compound & space group & system & theory & remark & result & experiment \\
\hline
VCo2Al & Fm-3m & (110) surface, 8.0 Å film & GGA-PBEsol & - & N(E) within ~0.2 eV of E$_{F}$ 0.848 states/eV per atom; degree of spin polarisation around E$_{F}$ 18.84 %; largest atomic spin magnetic moment 0.372 μ_B & - \\
tetragonal Y$_{3}$Au$_{2}$ & P4/mbm, no. 127 & (100)-oriented surface, t$_{film}$ = 4.0 Å & DFT-LDA & - & WF 3.42 eV & - \\
KCrP2S7 & C2 & As substituting for S (site 4 of 4), 14.3% As & rev-vdW-DF2+U & - & total spin moment per cell 2 μ_B; largest atomic spin magnetic moment 3.191 μ_B & - \\
rhombohedral InGaNAs & R3m, no. 160 & (11$\bar{2}$0)-oriented surface, t$_{film}$ = 7.6 Å & DFT-LDA & - & surface energy 0.78 J/m^2 & - \\
orthorhombic Ti$_{2}$HgSn & Pmmm, no. 47 & (110)-oriented surface, t$_{film}$ = 7.3 Å & revPBE & doubtful: it includes the strain energy of another functional's geometry & surface energy 0.87 J/m^2 & - \\
Sc6Ga2BAl3N12 & P31m & - & SevenNet-0 (machine-learned potential) & - & incompressibility 153 GPa & - \\
trigonal H$_{2}$CdO$_{2}$ & P$\bar{3}$m1, no. 164 & ultrathin sheet, 4-layer slab & r²SCAN & - & IP 4.51 eV & - \\
monoclinic ZnCuSi$_{2}$O$_{6}$ & Cm, no. 8 & - & r²SCAN & - & N(E) within ~0.4 eV of E$_{F}$ 0.140 states/eV per atom; degree of spin polarisation around E$_{F}$ -85.51 %; largest atomic spin magnetic moment 0.534 μ_B & - \\
theta-Al2Cu & I4/mcm & (101) surface, 9.4 Å film & GGA-PBE & doubtful: it includes the strain energy of another functional's geometry & surface energy 1.12 J/m^2 & - \\
rhombohedral Li$_{2}$Si & R$\bar{3}$m, no. 166 & (11$\bar{2}$0)-oriented surface, t$_{film}$ = 8.6 Å & DFT-LDA & doubtful: it includes the strain energy of another functional's geometry & surface energy 0.68 J/m^2 & - \\
TiZrP2Cl2 & - & Bi dopant on a Ti site in a sheet, substituted fraction x = 1/6 & GGA-PBEsol & - & substitutional energy 2.87 eV & - \\
triclinic BiSb$_{5}$Se$_{3}$Te$_{6}$ & P1, no. 1 & neutral point defect Te$_{\mathrm{Sb}}$ (site 2 of 5), relative to the pure elements, supercell of 30 atoms & PBE+D4 & doubtful: it includes the strain energy of another functional's geometry & E$_{f}$ 0.90 eV & - \\
monoclinic CoPdSi$_{2}$ & P2$_{1}$, no. 4 & (100)-oriented surface, t$_{film}$ = 13.9 Å & r²SCAN & doubtful: it includes the strain energy of another functional's geometry & surface energy 0.98 J/m^2 & - \\
tetragonal SnSiO$_{4}$ & P$\bar{4}$2$_{1}$m, no. 113 & (100)-oriented surface, t$_{film}$ = 4.5 Å & GGA-PBEsol & - & mean nearest-neighbour (NN) spacing 1.695 Å; slab thickness between the outermost nuclei 4.033 Å; shortest interatomic distance d$_{min}$ 1.634 Å & - \\
orthorhombic zirconium titanate & Pmn2$_{1}$, no. 31 & (100)-oriented surface, t$_{film}$ = 7.8 Å & r²SCAN & - & calculated lowest direct band-gap energy E$_{dir}$ 4.336 eV & bulk ZrTiO4 (alloy, Pbcn): band gap 3.65 eV (diffuse reflectance at room temperature) \\
rhombohedral Sn$_{2}$GeSe$_{6}$ & R$\bar{3}$, no. 148 & ultrathin sheet, layer count 1 & DFT-LDA & doubtful: it includes the strain energy of another functional's geometry & ΔE$_{f}$ -0.21 eV per atom & - \\